Calculated properties

[PBEsol] hexagonal Pt2Ge in P6_3/mmc, No. 194, at 5 GPa: atomic volume = 15 Å³ per atom
[PET-MAD-S 1.6+D3(BJ) (machine-learned potential)] trigonal Se (remark: doubtful: it relaxed to a cell whose proportions differ from the given one's by over 8%): atomic volume = 28 Å³ per atom [expt.: volume = 27.10 Å³/atom (diffraction)]